First-principles data

DFT (PBEsol) run on η-Sn4Au (Ccce), under biaxial strain of +1.6% in the (010) plane finished: cell volume per atom = 25.2 Å^3/atom; vs lab value: unstrained Sn4Au (Aea2): volume 24.84 Å³/atom (diffraction)
r2SCAN+D3(BJ)-ATM run on ordered Mg0.25Hg0.5Zn0.25S (R3m) finished: cell volume per atom = 23.2 Å^3/atom